We ran LDA on SnGeS2 [P4/mmm] (remark: without LO-TO splitting) and found that its highest Γ-point phonon frequency is 181 cm^-1.
When Mg$_{3}$SeTe$_{2}$ [Imm2] (+1.5% isotropic strain within the (010) plane) is calculated with CHGNet 0.3.0 (machine-learned potential), the lowest zone-center optical phonon frequency (negative if imaginary) is 41.98 cm^-1.
We ran PBEsol on Fe$_{3}$Co$_{2}$Ni$_{7}$ [Amm2] (under uniaxial strain of +2% in the [001] direction, other dimensions fixed) and found that its average nearest-neighbor distance is 2.457 angstrom, its distance from iron to the closest atom in its first coordination shell is 2.451 angstrom and its first-shell Fe bond distance (max.) is 2.534 angstrom.
We ran PET-MAD-S 1.6 (machine-learned potential) on W$_{2}$MoGeSi$_{5}$ [I4mm] and found that its lowest zone-center optical phonon frequency (negative if imaginary) is 109.7 cm^-1.
When Li$_{2}$Ni$_{3}$NbO$_{8}$ [P6$_{3}$mc] (-1.5% isotropic strain within the (0001) plane) is calculated with PBE, the magnetic moment per atom is 0.21 μB per atom.
When InGa3As2Sb2 [P3m1] (+2.4% biaxial strain in the (0001) plane) is calculated with PBE, the strain energy is 10.23 meV/atom and the mean in-plane stress σ$_{∥}$ (positive = tensile) is 2.298 GPa.
We ran LDA on NiCu [C2/m] and found that its atomic volume is 10.4 A^3/atom.
When a 2D sheet of Pb$_{2}$SSe is calculated with PBEsol (remark: doubtful: the k-points may have missed a band edge, or a crossing of bands), the electron affinity χ is 3.59 eV.
We ran RPBE on CsC8 [Fddd] and found that its heat of formation is -0.16 eV/atom. When CsC8 (phase not stated) is measured, the formation enthalpy is -20.2 kcal/mol (298 K).
We ran PET-OMat-S (machine-learned potential) on Pb$_{4}$SeS$_{3}$ [Pm-3m] (+1.2% isotropic strain within the (001) plane) (remark: without LO-TO splitting) and found that its highest Γ-point phonon frequency is 102 cm^-1.
We ran r2SCAN on NaLiPd$_{6}$ [C2/m] (-1% isotropic strain within the (001) plane) and found that its first-shell Li bond distance (max.) is 2.764 angstrom and its (001) out-of-plane strain is 1.278 %.
We ran LAK on wurtzite GaP [P63mc] and found that its atomic volume is 21.0 A^3/atom. Experimentally, GaP (F-43m) has a volume of 20.24 Å³/atom (diffraction).